Calculated properties

tetragonal RbAlSe2 (space group #140)
functional: PET-OMAD-S (machine-learned potential)
volume: 27.2 Å³ per atom

tetragonal YZn2Ge (space group #123), +1.6% isotropic strain within the (001) plane
functional: AM05
volume: 18.5 Å³ per atom

tetragonal Ba3Sc2S6 (space group #139)
functional: PET-OMat-S (machine-learned potential)
volume: 28.2 Å³ per atom

monoclinic Na3Li2InO4 (space group #5)
functional: PBEsol
volume: 14.1 Å³ per atom

trigonal LaMn2O6 (space group #162)
functional: HSE06
volume: 12.1 Å³ per atom

trigonal InGa3P2As2 (space group #156), P = 1 GPa
functional: LDA
volume: 21.8 Å³ per atom

monoclinic Ag3CuIn2 (space group #6)
functional: SevenNet-0 (machine-learned potential)
volume: 18.5 Å³ per atom

monoclinic Li2CdSnSe2Te2 (space group #5)
functional: PBEsol
volume: 28.5 Å³ per atom

rhombohedral CsGeH3 (space group #160)
functional: r2SCAN
volume: 20.0 Å³ per atom

rhombohedral Zr3S2Se4 (space group #146), -1% [0001] uniaxial strain
functional: GFN1-xTB (tight binding)
remark: doubtful: it relaxed to a cell whose proportions differ from the given one's by over 8%
volume: 23.4 Å³ per atom

tetragonal GePtO4 (space group #109)
functional: HSEsol
volume: 9.8 Å³ per atom

L21 MnNi2Ga
functional: WC
volume: 11.8 Å³ per atom

AgH4MoNO4 (space group I-4)
functional: PET-OMAD-S+D3(BJ) (machine-learned potential)
volume: 12.1 Å³ per atom

rhombohedral InSbO2 (space group #166)
functional: optB86b-vdW
volume: 16.2 Å³ per atom

YScAg2S4 (space group Cmm2)
functional: PET-MAD-S 1.6 (machine-learned potential)
volume: 20.6 Å³ per atom

trigonal InGa2Al3Sb6 (space group #156), P = 3 GPa
functional: MACE-MPA-0 (machine-learned potential)
volume: 29.2 Å³ per atom

SC16 GaAs
functional: PET-MAD-S 1.6+D3(BJ) (machine-learned potential)
volume: 20.7 Å³ per atom
lab value: GaAs (F-43m): volume = 22.59 Å³/atom (diffraction)

L12 TiRh3, -3% [001] uniaxial strain
functional: HSE06
volume: 13.6 Å³ per atom
lab value: unstrained TiRh3 (Pm-3m): volume = 13.96 Å³/atom (diffraction)

PbGe7 (space group P-4m2)
functional: MACE-MPA-0 (machine-learned potential)
volume: 25.4 Å³ per atom

rhombohedral AlGa5N6 (space group #146)
functional: GFN1-xTB (tight binding)
volume: 12.8 Å³ per atom

AlGa3N2PAs (space group Cm)
functional: r2SCAN+SOC
volume: 15.7 Å³ per atom

AlSCl (space group P3m1), +1.5% uniaxial strain along [1-100]
functional: r2SCAN+D3(BJ)
volume: 23.4 Å³ per atom

orthorhombic AlCu3 (space group #47)
functional: PET-OMAD-S (machine-learned potential)
volume: 12.1 Å³ per atom

rhombohedral LaScN2 (space group #160)
functional: r2SCAN
volume: 14.8 Å³ per atom

orthorhombic Hg3ZnTe4 (space group #38), P = 2 GPa
functional: PBEsol
volume: 31.5 Å³ per atom

triclinic Ba4Ge2SeS7 (space group #1)
functional: r2SCAN
volume: 28.5 Å³ per atom

AuIn2 (space group Fm-3m)
functional: LDA
volume: 22.4 Å³ per atom
lab value: volume = 22.91 Å³/atom (diffraction)

tetragonal GeSi3 (space group #115), P = 1.5 GPa
functional: LDA
volume: 20.1 Å³ per atom

tetragonal HfSiO4 (space group #141), +1% [001] uniaxial strain
functional: B3PW91
volume: 10.8 Å³ per atom
lab value: unstrained HfSiO4 (I41/amd): volume = 10.73 Å³/atom (diffraction)

monoclinic Y2Mn2CSi2 (space group #12), P = 1.5 GPa
functional: PET-OMat-S (machine-learned potential)
volume: 15.6 Å³ per atom

cubic GeP2 (space group #205), P = 4 GPa
functional: MACE-MPA-0 (machine-learned potential)
volume: 17.2 Å³ per atom

orthorhombic Zr4Zn3AgIn4 (space group #44)
functional: PBEsol
volume: 19.2 Å³ per atom